Compound, Symmetry, System, Method, Remark, Result, measured
HfN8Si5, No. 6, -, PET-MAD-S 1.6 (machine-learned potential), without LO-TO splitting, highest-frequency Γ mode without LO–TO splitting 1118 cm⁻¹, -
CdMgO3Zn, No. 156, "+1.5% uniaxial deformation along [1-100], cell otherwise fixed", PBE0, -, calculated minimum direct band gap 3.150 eV, -
Ca6PAs3, R-3m, -, PET-MAD-S 1.6 (machine-learned potential), -, volume 31.8 Å³/atom, -
Mg3ZnO4, C2/c, -, DFT-LDA, -, formation energy per atom -2.81 eV/atom, -
CdSSeZn, No. 160, -, GGA-PBE, -, modulus of rigidity (Hill average) 21.42 GPa; VRH-averaged elastic modulus E 56.90 GPa; C11 88.08 GPa; C12 39.82 GPa; C13 35.29 GPa, -
C5NbTa4, No. 166, -1% uniaxial strain parallel to [0001], GGA-PBE, -, cell length a 3.177 Å; cell parameter along the c axis 38.40 Å; density ρ 13.02 g/cc; average nearest-neighbor distance ⟨dNN⟩ 2.233 Å; smallest first-neighbour distance of tantalum 2.225 Å; longest Ta bond length in the first coordination shell 2.240 Å, -
Mn2O6TiZr, No. 146, +1% uniaxial strain parallel to [1-100], rigid-ion Morse (force field), -, volume 12.0 Å³/atom, -
B2 AlCo, No. 221, at 5 gigapascals, GGA-PBE, without LO-TO splitting, highest-frequency Γ mode without LO–TO splitting 343 cm⁻¹, -
CoNi3Si4, No. 6, at 8 gigapascals, GGA-PBE, -, volume 11.6 Å³/atom, -
CdO2Pb, No. 123, -, GGA-PBE, -, DOS within ~0.2 eV of EF 0.095 states/eV per atom, -
CrMoN2, No. 123, -, PET-OMat-S (machine-learned potential), -, formation energy per atom -0.26 eV/atom, -
Zn5SeTe4, I-4, -, DFT-LDA, -, calculated minimum direct band gap 1.061 eV, -
AgCrP2Se6, -, "free-standing 2D crystal, uniaxially strained in-plane by +2.4%, normal to a shortest lattice vector", GGA-PBEsol, -, electron affinity 4.52 eV, -
AgMo, No. 51, -, GGA-PBE, -, formation energy per atom 0.50 eV/atom, -
Zn6SeTe5, P3m1, "+2% uniaxial strain along [1-100], other dimensions held", GGA-PBEsol, -, average nearest-neighbor distance ⟨dNN⟩ 2.594 Å; smallest first-neighbour distance of tellurium 2.626 Å; longest Te bond length in the first coordination shell 2.647 Å, -
Cd2BiTaO6, R-3, -3% biaxial strain in the (0001) plane, GGA-PBE, doubtful, harmonic mean of the directional hole effective masses 0.660 m₀; energy difference ΔE with respect to the unstrained lattice 23.16 meV atom⁻¹, -
CdHgZnS3, Imm2, +2.25% shear strain between [001] and [100], GLLB-SC, -, calculated minimum direct band gap 1.739 eV, -
L12 Fe3Ni, No. 221, -, GGA-PBE, -, net magnetic moment μ 1.65 μB/atom, -
HfSe2, -, free-standing 2D crystal, GGA-PBEsol, -, calculated minimum direct band gap 1.396 eV, -
AlSb, -, -, r2SCAN+rVV10, -, calculated minimum direct band gap 2.053 eV, smallest direct gap 2.22 eV (300 K)
Ga2HfNi2Sr, No. 44, at 0.5 gigapascals, SevenNet-0 (machine-learned potential), -, volume 18.6 Å³/atom, -
In2NP, No. 31, -, r²SCAN, -, formation energy per atom -0.11 eV/atom, -
cassiterite (O2Sn), -, "+3% uniaxial deformation along [001], cell otherwise fixed", GGA-PBE, doubtful: the gap is so narrow that the bands may be inverted, CBM effective mass 0.13 m₀, unstrained O2Sn (P42/mnm): electron mass 0.3 m_e (density-of-states)
RbLiF2, C2/c, -1% uniaxial strain along [100], GGA-PBE, doubtful, harmonic mean of the directional hole effective masses 8.225 m₀, -
CdS3Zn2, No. 156, -1.6% (0001) biaxial strain, HSE06@PBE, -, calculated minimum direct band gap 2.461 eV, -
cubic O3SrV, No. 221, spin polarisation off, r²SCAN, doubtful, energy difference E − EFM (reference initialized as FM) 71.13 meV per V atom, -
FeLa2O6Ti, No. 225, -, PBEsol+U, -, net magnetic moment μ 0.40 μB/atom, -
tetrataenite (FeNi), -, -, DFT-LDA, -, net magnetic moment μ 1.50 μB/atom, "Fe0.5Ni0.5 (alloy, Fm-3m): saturation moment per atom 1.65 μB (magnetisation)"
α-Ti, No. 194, -, DFT-LDA, -, DOS within ~0.2 eV of EF 1.045 states/eV per atom, -
rhombohedral Ba2BiO6Ta, -, +2.4% (10-10) biaxial strain, PET-OMAD-S+D3(BJ) (machine-learned potential), "doubtful: the cells may differ in a second way, such as a distortion that only some of them made, so their differences needn't come from the stated change", volume 15.5 Å³/atom, -
GeO3Zr, No. 38, -, GGA-PBE, -, volume 14.5 Å³/atom, -
GeN8Si2SnZn4, No. 1, -3% (001) biaxial strain, GGA-PBE, -, volume 11.2 Å³/atom, -